DFT results

Ba2TiGe2O8 (P4bm)
functional: r²SCAN+rVV10
remark: with a line 82% as strong at 292 cm⁻¹
strongest infrared line: 752 cm⁻¹

FNTh (R-3m)
functional: HSE06
calculated least direct gap: 3.29 eV
experiment: band gap = 3.0 eV (approximate experimental value)

B2CoNi3 (Fmm2)
functional: r²SCAN
net moment: 0.00 μB/atom

FeNbO8V2 (Cmmm)
functional: r²SCAN+U
density: 5.00 g/cm³
energy above competing phases: 29 meV/atom

ClNa (C2/m)
functional: r²SCAN
net moment: 0.00 μB/atom

AsLaNi (P6_3/mmc)
functional: PBE
density: 7.27 g/cm³
energy above competing phases: -28 meV/atom
cohesive energy: 5.06 eV/atom
states at Fermi level: 0.33 per eV per atom

Ag2O6PV (C2/m)
functional: r²SCAN
calculated band gap: 2.00 eV

Ba4Cu3Ge20 (Pm-3n)
functional: r²SCAN
energy of formation: -0.33 eV/atom

H2MgO2 (P4_12_12)
functional: r²SCAN+D3
density: 2.66 g/cm³
energy above competing phases: 33 meV/atom
experiment: H2MgO2 (brucite, P-3m1): density = 2.36 g/cm³

(HClO)2(Cl2) (P21/c)
functional: r²SCAN+D4
net moment: 0.00 μB/atom

NaCuMn3Se4 (Pmn21)
functional: r²SCAN
calculated least direct gap: 1.72 eV

PSrTl (P6_3/mmc)
functional: r²SCAN
volume: 27.8 Å³/atom